Calculated properties

We ran GW (G0W0 from PBE) on Ba$_2$BiTaO$_6$ in R$\bar{3}$ (-1% biaxial strain in the (0001) plane) and found that its calculated energy gap is 3.50 eV. Experiment gives Ba2BiTaO6 (R-3) a band gap of 3.2 eV (film, 40 nm, optical absorption).
We ran MS2 on TaWCN in Pmm2 and found that its electronic density of states near the Fermi level (within about 0.2 eV) is 0.075 states/eV per atom.
When α-RhBi$_2$ (-3% biaxial strain in the (001) plane) is calculated with r²SCAN, the electronic density of states near the Fermi level (within about 0.4 eV) is 0.316 states/eV per atom, the E$_{strained}$ − E$_{unstrained}$ is 27.71 meV atom⁻¹ and the avg. in-plane stress (+ = tension) is -6.065 GPa.
We ran PET-OMAD-S+D3(BJ) (machine-learned potential) on YSeH in P$\bar{6}$m2 (+1.2% uniaxial strain along [11-20]) and found that its lowest Γ-point phonon frequency excluding acoustic modes (imaginary reported as negative) is 204.2 cm^-1.
We ran r²SCAN on AuAgPb$_3$ in C2 (-4.5% uniaxial strain along [001]) and found that its a is 11.87 Å, its cell parameter along the b axis is 6.768 Å, its c-axis lattice parameter is 6.653 Å, its calculated density is 11.63 g/cm³, its mean NN distance is 2.912 Å and its minimum distance from Pb to its nearest neighbors is 2.880 Å.
When Al3InAs4 in P-43m is calculated with GGA-PBE, the lowest Γ-point phonon frequency excluding acoustic modes (imaginary reported as negative) is 69.29 cm^-1 and the birefringence (n$_e$ − n$_o$) is 0.000.
We ran PBE+D3(BJ) on MgHg3S4 in Amm2 and found that its average volume per atom is 25.0 A^3/atom.
When Mg$_2$CuZnO$_4$ in P4/mmm is calculated with MACE-MPA-0 (machine-learned potential), the average volume per atom is 9.8 A^3/atom.
We ran r²SCAN on a 2D sheet of Tl$_2$O (-3% biaxial strain in its plane) and found that its E$_{strained}$ − E$_{unstrained}$ is 11.97 meV atom⁻¹ and its mean in-plane 2D stress (positive = tensile) is -1.756 N/m.
We ran WC on CoPtNi$_6$ in P4/mmm (remark: doubtful: it includes the strain energy of another functional's geometry) and found that its enthalpy of formation is -0.01 eV per atom.
When HfWO$_5$ in Pmn2$_1$ (at 16 GPa) is calculated with PET-MAD-S 1.6 (machine-learned potential), the average volume per atom is 13.1 A^3/atom.
When a 2D sheet of HfSe$_2$ is calculated with GGA-PBE, the VBM depth below vacuum is 5.60 eV.
We ran GGA-PBEsol on Na$_2$Nb$_3$S$_6$ in R32 (-1% uniaxial strain along [0001]) and found that its average volume per atom is 18.8 A^3/atom.
When RhO$_2$ in P4$_2$/mnm is calculated with GGA-PBE, the electronic density of states near the Fermi level (within about 0.2 eV) is 0.615 states/eV per atom.
When ordered Al$_{0.75}$Ga$_{0.25}$P in P$\bar{4}$3m (+1.5% uniaxial strain along [001], other dimensions held) is calculated with HSE06@PBE, the calculated minimum vertical band gap is 2.285 eV.
We ran PBE+D3(BJ) on Sb4O3S3 in C2 and found that its lowest Γ-point phonon frequency excluding acoustic modes (imaginary reported as negative) is 22.54 cm^-1.
When TaCrMoC$_3$ in P3m1 (-2% biaxial strain in the (0001) plane) is calculated with GGA-PBE, the average volume per atom is 9.9 A^3/atom.
We ran HSE06@PBE on Sn3Ge3N8 in R3 and found that its calculated minimum vertical band gap is 1.451 eV.
When ordered Mg$_{0.4}$Zn$_{0.6}$O in Cm (+1.2% biaxial strain in the (001) plane) is calculated with GGA-PBEsol, the average volume per atom is 11.9 A^3/atom.
When BN in Fmm2 (-2% uniaxial strain along [010]) is calculated with rev-vdW-DF2 (remark: without LO-TO splitting), the highest phonon wavenumber at q = 0 (without LO–TO splitting) is 1347 cm^-1. As measured, unstrained BN (hexagonal layered (h-BN), P63/mmc) has a highest zone-centre phonon of 1365 cm⁻¹ (powder, Raman spectroscopy).
We ran optB88-vdW on AuSbF4 in Cmmm and found that its average volume per atom is 18.6 A^3/atom.
We ran GGA-PBEsol on BaPbSn$_2$O$_6$ in I4mm and found that its electron effective mass is 0.21 m0.
When ordered Sn$_{0.25}$Ge$_{0.375}$Si$_{0.375}$ in P3m1 is calculated with GGA-PBEsol, the G$_H$ is 37.73 GPa, the Hill-averaged Young's modulus is 94.91 GPa, the second-order elastic constant C$_{11}$ is 115.6 GPa, the second-order elastic constant C$_{12}$ is 45.32 GPa, the second-order elastic constant C$_{13}$ is 30.35 GPa and the second-order elastic constant C$_{33}$ is 144.9 GPa.
We ran r²SCAN on YPbCo$_3$O$_7$ in Cm and found that its magnetization M is 0.00 μB per atom.
When NbWAsP$_3$ in Cm is calculated with GGA-PBE, the electronic density of states near the Fermi level (within about 0.2 eV) is 0.401 states/eV per atom.
We ran rev-vdW-DF2 on W$_2$NCl$_8$ in P$\bar{1}$ (+1% biaxial strain in the (001) plane) and found that its d$_{max}$ from Cl to its first coordination shell is 2.639 Å and its out-of-plane strain ε$_⊥$ for the (001) orientation is -0.281 %.
We ran GGA-PBEsol on RuNiAl$_2$ in Cmmm (P4/mmm order with 67% unlike pairs) and found that its electronic density of states near the Fermi level (within about 0.4 eV) is 0.264 states/eV per atom and its energy difference ΔE with respect to the Cmmm ordered configuration is -10.49 meV atom⁻¹.
We ran GGA-PBE on a 2D sheet of C (-3% biaxial strain in its plane) (remark: doubtful) and found that its work function φ is 4.09 eV.
When Pb$_3$HfNb$_2$O$_9$ in Cmmm is calculated with r²SCAN, the electronic density of states near the Fermi level (within about 0.4 eV) is 0.310 states/eV per atom.
We ran SCAN on anatase HfO$_2$ and found that its calculated energy gap is 5.02 eV. In experiments on HfO2 (monoclinic, P21/c), the band gap is 5.54 eV (single crystal, optical measurement quoted from earlier work).
When PtAl$_2$ in I4/mmm (-3% biaxial strain in the (001) plane, other dimensions held) is calculated with EAM (force field), the lowest Γ-point phonon frequency excluding acoustic modes (imaginary reported as negative) is 170.4 cm^-1.
When PtNi$_3$Si$_4$ in Pmc2$_1$ is calculated with LDA, the electronic density of states near the Fermi level (within about 0.4 eV) is 0.276 states/eV per atom.